Simulation summary

Ru2GeSi [Pmc21] by PBEsol → DOS near E$_{F}$ (about ±0.2 eV) 0.709 states/eV per atom
Al$_{5}$NP$_{2}$As$_{2}$ [R3m] by GFN1-xTB (tight binding) → V/N 19.7 Å³/atom
Nb$_{2}$Si$_{3}$C$_{5}$ [R3m] by MACE-MPA-0 (machine-learned potential) → bulk modulus B 186 GPa
Al$_{2}$GaInO$_{6}$ [R3] by PBEsol (remark: without LO-TO splitting) → highest-frequency Γ mode without LO–TO splitting 690 cm-1
NiFeN [P4/mmm] by PET-OMat-S (machine-learned potential) → V/N 9.7 Å³/atom
titanium dioxide [P4$_{2}$/nmc] by r²SCAN+SOC → lowest zone-centre optic mode frequency (negative when imaginary) -69.81 cm-1
jadeite (AlNaSi$_{2}$O$_{6}$) [C2/c] by r2SCAN → V/N 10.1 Å³/atom [measured: volume = 10.04 Å³/atom (213 K, diffraction)]
RuCePO [P4/nmm], external pressure of 5 GPa by LDA → largest local magnetic moment (spin contribution) 0.344 μB
lithium disilicate [Ccc2] by HSE06@PBE → computed VBM–CBM gap 7.08 eV
vanadium disulfide [P$\bar{3}$m1] by r²SCAN+rVV10 → DOS near E$_{F}$ (about ±0.2 eV) 0.680 states/eV per atom, avg. Fermi velocity v$_{F}$ 3.410 10⁵ m/s
MgAg$_{2}$GeS$_{4}$ [Aem2] by MACE-MPA-0+D3(BJ) (machine-learned potential) → V/N 22.0 Å³/atom
tin nitride [P31c] by PBE+D3(BJ) (remark: doubtful) → harmonic mean of the directional hole effective masses 1.524 m0
V$_{6}$Zn$_{2}$NiO$_{18}$ [P$\bar{1}$] by PBE+U → V/N 11.7 Å³/atom
GaInN$_{2}$ [P3m1] by LDA → lowest zone-centre optic mode frequency (negative when imaginary) 106.3 cm-1
MoWS$_{4}$ [P$\bar{6}$m2] by WC → computed VBM–CBM gap 0.75 eV [measured: MoWS4 (alloy, P63/mmc): band gap = 1.4 eV (photoluminescence at ambient conditions)]
GaAl4Sb5 [Imm2], +1% uniaxial strain along [010] by PBEsol → a 4.358 Å, b lattice parameter 21.99 Å, cell length c 6.121 Å, ρ$_{calc}$ 4.452 g/cm^3, ⟨d$_{NN}$⟩ 2.665 Å, shortest center-to-vertex distance in the Al coordination polyhedron 2.670 Å
SnSSe, two-dimensional (2D) nanosheet, same cell size and shape as MoSSe by PBEsol+SOC (remark: doubtful) → work function Φ 4.99 eV
NbTi$_{3}$Si$_{2}$C$_{2}$ [Pmmm], external pressure of 16 GPa by PBEsol → DOS near E$_{F}$ (about ±0.2 eV) 0.406 states/eV per atom
WTaS$_{3}$Se [P3m1] by vdW-DF → DOS near E$_{F}$ (about ±0.2 eV) 0.438 states/eV per atom
GaInTe$_{2}$ [P3m1] by r²SCAN+D3(BJ) → ρ$_{calc}$ 5.524 g/cm^3, ⟨d$_{NN}$⟩ 2.682 Å, a 4.190 Å, cell length c 26.08 Å, mean bond length between the Te site and its 3 nearest neighbours 2.760 Å
VNbK$_{6}$Se$_{8}$ [R3] by PET-MAD-S 1.6 (machine-learned potential) → lowest zone-centre optic mode frequency (negative when imaginary) 19.74 cm-1
WZrS4, sheet, +0.5% uniaxial strain in its plane, at right angles to a shortest lattice vector by PBE → in-plane lateral strain -0.130 %
FeZnLaO$_{4}$ [R3m] by PBEsol → magnetization M 0.57 μB/atom
RbNb2O5 [Cmmm], -2.25% biaxial strain in the (001) plane by PET-MAD-S 1.6 (machine-learned potential) → V/N 12.3 Å³/atom
Al$_{4}$SbAs$_{3}$ [P$\bar{4}$3m] by LDA+SOC (remark: without LO-TO splitting) → highest-frequency Γ mode without LO–TO splitting 387 cm-1
Nb$_{2}$HfO$_{6}$ [C222] by PBE → formation energy -2.61 eV atom⁻¹
niobium disulfide [P$\bar{3}$m1], (0001) plane strained biaxially by +3%, remaining dimensions unchanged by GFN1-xTB (tight binding) → computed VBM–CBM gap 0.00 eV [measured: unstrained NbS2 (P63/mmc): band gap = 0 eV (a metal, no gap)]
Ga2AlAs3 [Imm2], +1% biaxial strain in the (001) plane by PBEsol → longest center-to-vertex distance in the As coordination polyhedron 2.468 Å, strain perpendicular to the (001) plane -0.947 %
BVC$_{2}$ [R3m] by PBEsol (remark: doubtful: it includes the strain energy of another functional's geometry) → formation energy 0.43 eV atom⁻¹
AlGaSc$_{2}$O$_{6}$ [R3] by r2SCAN → formation energy -3.20 eV atom⁻¹
NiAs-type manganese telluride, biaxially strained by -3% in the (0001) plane by PBEsol → avg. Fermi velocity v$_{F}$ 3.489 10⁵ m/s, largest local magnetic moment (spin contribution) 3.942 μB [measured: unstrained MnTe (P63/mmc): ordered moment = 4.35 μB (single crystal, for Mn, single-crystal neutron diffraction at 90 K)]
HfGeSi [C2/c] by PBEsol → ρ$_{calc}$ 9.389 g/cm^3, ⟨d$_{NN}$⟩ 2.659 Å, a 5.083 Å, b lattice parameter 8.669 Å, cell length c 5.152 Å, angle between the a and c axes of the conventional cell 119.5 °